{"formula": "ordered Ta0.5Nb0.5Ir3", "sg": "P-3m1, #164", "case": "2 + 2 superlattice", "xc": "DFT-LDA", "mean density of states in a window of roughly ±0.4 eV centred on E_F [states/eV per atom]": 0.430}
{"formula": "Al2Y", "sg": "Fd-3m, #227", "xc": "r2SCAN meta-GGA", "atomic volume [Å³ per atom]": 20.2}
{"formula": "L21 Co2MnGe", "xc": "r2SCAN meta-GGA", "atomic volume [Å³ per atom]": 11.6}
{"formula": "RuFeV2", "sg": "Pmma, #51", "case": "2 + 2 superlattice", "xc": "DFT (PBEsol)", "magnetic moment per atom [μB per atom]": 0.31}
{"formula": "CdCoLa2Mg", "sg": "P4/mmm, #123", "xc": "HSE06 hybrid DFT", "mean density of states in a window of roughly ±0.4 eV centred on E_F [states/eV per atom]": 0.612}
{"formula": "ordered Nb3Te0.5S0.5", "sg": "P-3, #147", "case": "3 + 3 superlattice", "xc": "PET-OMAD-S (machine-learned potential)", "atomic volume [Å³ per atom]": 16.9}
{"formula": "Fe3CoAl4", "sg": "P4/mmm", "xc": "SevenNet-l3i5 (machine-learned potential)", "enthalpy of formation [eV/atom]": -0.46}
{"formula": "ordered In0.5Ga0.5P", "sg": "P3m1, #156", "case": "2 + 2 superlattice", "xc": "DFT (PBEsol)", "atomic volume [Å³ per atom]": 22.7}
{"formula": "SrO2", "sg": "C2/c, #15", "experimental value": "SrO2 (I4/mmm): volume 13.76 Å³/atom (diffraction)", "xc": "AM05", "atomic volume [Å³ per atom]": 15.2}
{"formula": "FeV2", "sg": "I4/mmm, #139", "xc": "DFT-LDA", "magnetic moment per atom [μB per atom]": 0.03}
{"formula": "CuAgIn2Te4", "sg": "Pm", "case": "1 + 1 superlattice", "xc": "PET-OMat-S (machine-learned potential)", "enthalpy of formation [eV/atom]": -0.25}
{"formula": "LiMgPdSn-type GaCoFeMn", "case": "1 + 1 superlattice", "experimental value": "GaCoFeMn (F-43m): saturation moment per atom 0.8025 μB (5 K, SQUID magnetometry)", "xc": "DFT-LDA", "magnetic moment per atom [μB per atom]": 0.76}
{"formula": "ordered MnFe2Sn0.5Si0.5", "sg": "P4/mmm, #123", "case": "1 + 1 superlattice", "xc": "PBEsol+DMFT", "maximum dynamically screened moment of a d shell in the paramagnetic state [μB]": 3.063, "largest instantaneous d-electron local moment [μB]": 3.314}
{"formula": "CsCl-type CdNd", "xc": "DFT-LDA", "magnetic moment per atom [μB per atom]": 2.02}
{"formula": "NiCoLa2", "sg": "P-3m1, #164", "case": "3 + 3 superlattice", "xc": "MACE-MPA-0 (machine-learned potential)", "atomic volume [Å³ per atom]": 22.8}
{"formula": "LiNbO3-type SnZnO3", "experimental value": "band gap 3.4 eV", "xc": "HSE06 hybrid DFT", "computed VBM–CBM gap [eV]": 3.15}